Compound & Space group & System & experimental value & Functional & Remark & Result \\
\hline
fcc metallic silver & - & -3% axial strain in the [110] direction & unstrained Ag (Fm-3m): volume = 17.05 Å³/atom (293 K, diffraction) & SCC-DFTB (tight binding) & - & volume 19.2 Å³/atom \\
trigonal GaAl2PAs2 & P3m1, trigonal & +1.5% [0001] uniaxial strain, lateral dimensions fixed & - & DFT (PBE) & - & lowest optical phonon at the zone centre (negative if imaginary) 64.66 cm⁻¹ \\
AuCuSn2 & P-6m2 & - & - & MACE-MPA-0 (machine-learned potential) & - & elastic constant C44 23.56 GPa \\
GeSi7 & R3m & - & - & DFT (PBEsol) & - & mean electron mass 0.26 m_e \\
HfNbO4 & P-4m2 & at 20 GPa & - & DFT (PBEsol) & - & lattice constant a 3.465 Å; lattice constant c 4.857 Å; density 9.553 g/cm³; mean distance to the nearest neighbour 2.060 Å; shortest distance from Hf to its first shell of neighbours 2.069 Å; longest distance from Hf to its first shell of neighbours 2.185 Å \\
orthorhombic MnFe2Co4Ni5 & Pmm2, orthorhombic & -0.8% isotropic strain within the (001) plane & - & DFT (PBE) & - & longest distance from Ni to its first shell of neighbours 2.539 Å; strain normal to the (001) plane 0.937 % \\
tetragonal GeSiO4 & I41md, tetragonal & +2.25% axial strain in the [001] direction & - & DFT (PBEsol) & - & mean transverse strain -0.730 % \\
hexagonal AlTaTe4 & P-6m2, hexagonal & - & - & MACE-MPA-0 (machine-learned potential) & doubtful: it includes the strain energy of another functional's geometry & energy of formation -0.21 eV/atom \\
GaTe & - & sheet & - & DFT (r2SCAN) & - & mean in-plane Young's modulus of the sheet 64.46 N/m \\
rock-salt magnesium monosulfide & - & +1.5% isotropic strain within the (111) plane & - & RPBE & - & mean electron mass 0.35 m_e \\
orthorhombic Li2TaNbO6 & Pmm2, orthorhombic & - & - & DFT (PBE) & doubtful & mean electron mass 0.51 m_e \\
tetragonal PbSi2N4 & I-42d, tetragonal & - & - & GFN1-xTB (tight binding) & - & bulk modulus 135 GPa \\
cubic trihafnium tetranitride & I-43d, cubic & - & Hf3N4 (cubic (c-Hf3N4), I-43d): band gap = 1.8 eV & DFT (PBEsol) & - & computed smallest direct gap 1.848 eV \\
Na2CuCl3 & P-3m1 & at 12 GPa & - & WC & - & volume 16.1 Å³/atom \\
rhombohedral diiron trioxide & R-3c, rhombohedral & +1% axial strain in the [1-100] direction & - & rigid-ion Morse (force field) & - & energy relative to the unstrained cell 0.822 meV/atom; uniaxial stress, positive in tension 2.793 GPa \\
CaCu5-type GdCo5 & - & - & - & DFT (r2SCAN) & - & computed band gap 0.00 eV \\
rhombohedral Cd5S3Se2 & R3m, rhombohedral & - & - & PET-MAD-S 1.6+D3(BJ) (machine-learned potential) & - & volume 26.3 Å³/atom \\
sinoite (disilicon dinitride oxide) & - & -1.5% isotropic strain within the (001) plane & - & HSE06@PBE & - & computed smallest direct gap 6.749 eV \\
tetragonal WMoSe6 & P4mm, tetragonal & - & - & PET-OMAD-S (machine-learned potential) & - & volume 32.0 Å³/atom \\
hexagonal WHfSe2Te2 & P-6m2, hexagonal & - & - & PBE+D3(BJ) & - & density of states within about 0.2 eV of the Fermi level 0.579 states/eV per atom \\
tetragonal ThPd2Si2 & I4/mmm, tetragonal & +1.6% isotropic strain within the (001) plane & - & SevenNet-l3i5 (machine-learned potential) & - & energy relative to the unstrained cell 4.276 meV/atom; mean in-plane stress, positive in tension 2.292 GPa \\
rhombohedral Tl6TeO6 & R-3, rhombohedral & +0.75% axial strain in the [1-100] direction & - & DFT (PBE) & - & volume 23.5 Å³/atom \\
orthorhombic W2CoB2 & Immm, orthorhombic & under an applied pressure of 6 GPa & - & DFT (PBEsol) & - & longest distance from W to its first shell of neighbours 2.830 Å; change in volume -1.595 % \\
trigonal indium orthophosphate & P3121, trigonal & +4.5% shear deformation between [1-100] and [11-20] & - & DFT (PBEsol) & doubtful & hole mass (harmonic mean over directions) 3.128 m_e \\